{"formula": "HgI2-type ZnCl2", "experiment": "a = 3.7, c = 10.6 Å (γ), density = 3.09 g/cm³ (β, calculated from lattice parameters)", "xc": "PBE+D3(BJ)", "cell parameter a [Å]": 3.672, "c-axis length [Å]": 10.61, "calculated density [g/cm³]": 3.163, "⟨dNN⟩ [Å]": 2.287, "avg. interlayer spacing [Å]": 5.306}
{"formula": "InGa2P3", "sg": "P3m1", "case": "substitutional Zn impurity at the Ga site (site 1 of 2), 1 in every 8 substituted", "xc": "DFT (r2SCAN)", "cell parameter a [Å]": 3.942, "c-axis length [Å]": 9.770, "mean distance between the dopant and its 4 nearest neighbours [Å]": 2.378, "ΔV/V (per-atom volumes) [%]": -0.379}
{"formula": "AlH3", "sg": "Pnnm", "experiment": "a = 5.381, b = 7.356, c = 5.775 Å (293 K, diffraction, on the paper's own axes); AlH3 (R-3c): density = 1.48 g/cm³", "xc": "DFT (PBEsol)", "cell parameter a [Å]": 5.412, "cell length b [Å]": 7.331, "c-axis length [Å]": 5.735, "calculated density [g/cm³]": 1.314, "⟨dNN⟩ [Å]": 1.712, "smallest interatomic separation [Å]": 1.690}
{"formula": "zinc-blende AlP", "experiment": "a = 5.463 Å, density = 2.4 g/cm³ (cubic, 300 K)", "xc": "DFT (PBE)", "cell parameter a [Å]": 5.505, "calculated density [g/cm³]": 2.307, "⟨dNN⟩ [Å]": 2.384, "smallest interatomic separation [Å]": 2.384}
{"formula": "B3 ZnO", "experiment": "a = 4.47 Å (zinc-blende); ZnO (phase not stated): density = 5.68 g/cm³ (single crystal, hexagonal, class 6mm)", "xc": "DFT (PBE)", "cell parameter a [Å]": 4.629, "calculated density [g/cm³]": 5.450, "⟨dNN⟩ [Å]": 2.004, "mean nearest-neighbour (NN) distance of oxygen for a coordination number of 4 [Å]": 2.004}
{"formula": "CoAg", "sg": "R-3m", "xc": "DFT (PBE)", "cell parameter a [Å]": 2.711, "c-axis length [Å]": 13.72, "calculated density [g/cm³]": 9.516, "⟨dNN⟩ [Å]": 2.711, "smallest interatomic separation [Å]": 2.711}
{"formula": "Ga3AlP4", "sg": "P-4m2", "case": "substitutional Si impurity at the P site (next to 4 Ga), 1 in every 16 substituted", "xc": "DFT (PBEsol)", "cell parameter a [Å]": 3.842, "c-axis length [Å]": 11.00, "mean distance between the dopant and its 4 nearest neighbours [Å]": 2.388, "ΔV/V (per-atom volumes) [%]": 0.511}
{"formula": "ZnCd2Te3", "sg": "Cm", "xc": "DFT (PBEsol)", "cell parameter a [Å]": 7.785, "cell length b [Å]": 13.46, "c-axis length [Å]": 4.475, "calculated density [g/cm³]": 5.824, "⟨dNN⟩ [Å]": 2.691, "mean nearest-neighbour (NN) distance of zinc for a coordination number of 4 [Å]": 2.644}
{"formula": "NbW2MoSe8", "sg": "P3m1", "case": "Sb substituting for W (site 2 of 2), 1 in 8", "xc": "r2SCAN+D3(BJ)", "cell parameter a [Å]": 3.382, "c-axis length [Å]": 25.81, "mean distance between the dopant and its 6 nearest neighbours [Å]": 2.661, "ΔV/V (per-atom volumes) [%]": 2.114}
{"formula": "HfTiBN", "sg": "R3m", "xc": "DFT (PBE)", "cell parameter a [Å]": 3.192, "c-axis length [Å]": 15.92}
{"formula": "Cr3NiSb4", "sg": "P-3m1", "xc": "DFT (PBEsol)", "cell parameter a [Å]": 3.949, "c-axis length [Å]": 11.09, "calculated density [g/cm³]": 7.782, "⟨dNN⟩ [Å]": 2.654, "smallest interatomic separation [Å]": 2.598}
{"formula": "GeSi5", "sg": "P3m1", "xc": "DFT (PBE)", "cell parameter a [Å]": 3.904, "c-axis length [Å]": 9.554, "calculated density [g/cm³]": 2.805, "⟨dNN⟩ [Å]": 2.377, "minimum interatomic distance excluding H atoms [Å]": 2.365}